First-principles data

compound, space group, system, theory, remark, result, measured
HgMnF3, Cmcm, -, r2SCAN meta-GGA, -, magnetic moment 0.9 Bohr magnetons per atom, -
rock-salt VC, -, -, GGA-PBE, -, bulk modulus K 307 GPa, -
palmierite-type Sr3P2O8, -, uniaxial strain ε = +1% along [11-20], r2SCAN meta-GGA, -, directionally averaged hole effective mass (harmonic mean) 2.108 m0; E_strain 0.368 meV/atom; uniaxial stress (tension positive) 1.167 GPa, -
K4PbCS, "R3m, no. 160", -, PET-OMat-S+D3(BJ) (machine-learned potential), -, lowest Γ-point phonon frequency excluding acoustic modes (imaginary reported as negative) 25.20 cm-1, -
CaTiO2Se, P3m1, -, GGA-PBE, -, heat of formation -2.4 eV per atom, -
epsilon-FeSi, "P213, no. 198", at 4 GPa, GGA-PBE, -, volume per atom 11 Å³/atom, -
CsPbCl3, "I4/mcm, no. 140", -, GGA-PBEsol, -, mass per unit volume 4.322 g cm⁻³; average nearest-neighbor distance 2.970 Å; a-axis lattice constant 7.767 Å; cell length c 11.37 Å; shortest distance between lead and a neighbouring atom 2.834 Å, "CsPbCl3 (cubic perovskite, Pm-3m): density 4.168 g/cm³ (323 K, X-ray density)"
ordered HgSe0.5Te0.5, "R3m, no. 160", at 1.5 GPa, MACE-MPA-0 (machine-learned potential), -, volume per atom 33 Å³/atom, -
Ru2FeNi, "C2/m, no. 12", -2.4% (001) biaxial strain, MACE-MPA-0 (machine-learned potential), -, volume per atom 12 Å³/atom, -
YSc6InN8, C2/m, -, SevenNet-0 (machine-learned potential), -, lowest Γ-point phonon frequency excluding acoustic modes (imaginary reported as negative) 125.0 cm-1, -
NbC, "P63/mmc, no. 194", lattice parameters set to NbN values, RPBE, -, density of electronic states g(E) within roughly 0.2 eV on either side of the Fermi level 0.227 states/eV per atom, -
FeNi5, "P-3m1, no. 164", -, EAM (force field), -, G_VRH 73.85 GPa; VRH Young's modulus 193.1 GPa; elastic modulus C11 300.9 GPa; elastic modulus C12 115.2 GPa; elastic modulus C13 86.21 GPa; elastic modulus C33 324.8 GPa, -
LiAgTaNbO6, "C2, no. 5", -, MACE-MPA-0 (machine-learned potential), -, heat of formation -2.4 eV per atom, -
CoNiIn2, P4/mmm, +2% biaxial strain in the (100) plane, DFT-LDA, -, density of electronic states g(E) within roughly 0.2 eV on either side of the Fermi level 0.654 states/eV per atom; average Fermi velocity 4.006 10⁵ m/s; spin polarization around the Fermi energy -0.77 %; maximum spin magnetic moment on a single atom 0.308 Bohr magnetons; E_strain 4.635 meV/atom; ⟨σ_∥⟩ (tension positive) 2.608 GPa, -
SnGeTe2, R-3m, +1.2% biaxial strain in the (0001) plane, DFT-LDA, -, E_strain 2.311 meV/atom; ⟨σ_∥⟩ (tension positive) 1.054 GPa, -
bromellite (BeO), -, +0.5% (0001) biaxial strain, Tersoff (force field), -, E_strain 0.624 meV/atom; ⟨σ_∥⟩ (tension positive) 2.676 GPa, -
Hf3N2, "R3m, no. 160", +1.5% (0001) biaxial strain, MACE-MPA-0 (machine-learned potential), -, volume per atom 14 Å³/atom, -
CdZnO2, Pmc21, -, GGA-PBE, -, volume per atom 15 Å³/atom, -
ferroelectric LiNbO3, -, strained +2.25% in shear between [1-100] and [0001], HSE06@PBE, -, calculated direct band gap 5.411 eV, "unstrained LiNbO3 (R3c): smallest direct gap 4.0 eV (single crystal, 298 K, direct transition)"
ordered Si0.5Ge0.5, "Imm2, no. 44", -, AM05, -, calculated E_gap 0.4 eV, "Si0.5Ge0.5 (alloy, amorphous): optical gap 1.43 eV (film, hydrogenated a-Si,Ge:H, about 50 at.% Ge, magnetron sputtered, Tauc plot)"
ordered Ge0.5Sn0.5SSe, -, "freestanding sheet, under an in-plane biaxial strain of +2.4%", HSE06 hybrid DFT, -, E_vac − E_CBM 5.5 eV, -
cassiterite (SnO2), -, +1.2% (110) biaxial strain, r2SCAN+D3(BJ), without LO-TO splitting, highest Γ-point phonon frequency 752 cm-1, "unstrained SnO2 (rutile, P42/mnm): highest zone-centre phonon 779.5 cm⁻¹ (powder, 80 K, Raman spectroscopy)"
rock-salt TiC, Fm-3m, +1% uniaxial strain along [001], GGA-PBEsol, -, density of electronic states g(E) within roughly 0.2 eV on either side of the Fermi level 0.151 states/eV per atom; average Fermi velocity 5.622 10⁵ m/s; E_strain 1.236 meV/atom; uniaxial stress (tension positive) 4.842 GPa, -
Ag3Cu3Sn2, Pm, +1% biaxial strain in the (100) plane, GGA-PBE, -, first-shell Sn bond distance (max.) 3.045 Å; lattice strain Δd/d_0 of the (100) planes -1.516 %, -